Computed values

| Crystal | Space group | Case | Functional | Remark | Result | experimental value |
|---|---|---|---|---|---|---|
| In2GaAl3As6 | Cm | -1% biaxial strain in the (010) plane | DFT (PBE) | - | average volume per atom 25.1 A^3/atom | - |
| K2PdCl4 | P4/mmm | - | DFT (PBEsol) | without LO-TO splitting | highest optical phonon frequency at Γ 336 cm^-1 | highest zone-centre phonon = 336 cm⁻¹ (vibrational spectroscopy) |
| HfFe$_{2}$ intermetallic | #227 | spins ferromagnetic | DFT (PBEsol) | - | average DOS within approximately ±0.2 eV of the Fermi level 0.813 states/eV per atom; spin polarization ratio near the Fermi energy -5.14 %; maximum atom-resolved spin moment 1.723 μ_B | - |
| Ba2TiSnO6 | P4/mmm | +2.4% biaxial strain in the (001) plane, other dimensions held | DFT (PBEsol) | - | average nearest-neighbour interatomic distance 2.195 angstrom; shortest bond length from O to its first coordination sphere 1.947 angstrom; maximum first-shell bond length around oxygen 2.096 angstrom | - |
| cadmium sulfide CdS | #186 | on the lattice of CdSe | PBE+D3 | without LO-TO splitting | highest optical phonon frequency at Γ 246 cm^-1 | CdS (F-43m): highest zone-centre phonon = 246 cm⁻¹ (film, 4.1 nm, 100 K, in situ resonant Raman) |
| YAl2N3 | Cmc21 | - | GLLB-SC | - | calculated band gap 4.54 eV | - |
| CN$_{5}$Ti$_{6}$ | #164 | on the lattice of Hf6CN5 | DFT (PBEsol) | - | average DOS within approximately ±0.4 eV of the Fermi level 0.521 states/eV per atom | - |
| NaTl-type LiCd | Fd-3m | - | MACE-MPA-0 (machine-learned potential) | - | average volume per atom 19.2 A^3/atom | - |